Calculated properties

crystal  space group  system  experiment  method  remark  result
wurtzite TeZn  -  -  TeZn (P63mc): band gap = 2.3 eV (nanostructure, micro-photoluminescence of single nanowires at room temperature)  GLLB-SC  -  computed smallest direct gap 2.127 eV
Rb4Br3F  Pm-3m  -  -  PBEsol  -  formation energy -2.0 eV per atom
ordered ZnTe0.25Se0.75  P-43m  -  -  SCAN  doubtful: it includes the strain energy of another functional's geometry  energy of mixing from ZnSe and ZnTe in the F-43m structure 19.39 meV/atom
CaPb3  Pm-3m  -  -  PET-OMAD-S (machine-learned potential)  doubtful: the cell and its end members may not have kept one structure  energy of mixing from Ca and Pb in the Fm-3m structure -368.5 meV/atom
fluorite-type F2Sr  -  pressurized to 10 GPa  F2Sr (Fm-3m) at ambient pressure: volume = 15.54 Å³/atom (diffraction)  PBEsol  -  volume 14 Å³ per atom
Al2AsSb  P-4m2  -2% biaxial strain in the (001) plane  -  PBEsol on HSE06 bands + spin-orbit coupling  -  electron mobility at 300 K (mean over directions) 960.4 cm²/(V s); electron mobility at 300 K (in the strained plane, on average) 963.7 cm²/(V s); electron mobility at 300 K (normal to the strained plane) 953.8 cm²/(V s)
zinc-blende AlAs  F-43m  uniaxial strain ∥ [110]: -3.6%, transverse dimensions constant  unstrained AlAs (zinc blende, F-43m): electron mass = 0.71 m_e (density-of-states)  PBEsol  doubtful  electron effective mass 0.31 electron masses
BiSbSc2  P4/mmm  -  -  PET-OMAD-S (machine-learned potential)  -  volume 25 Å³ per atom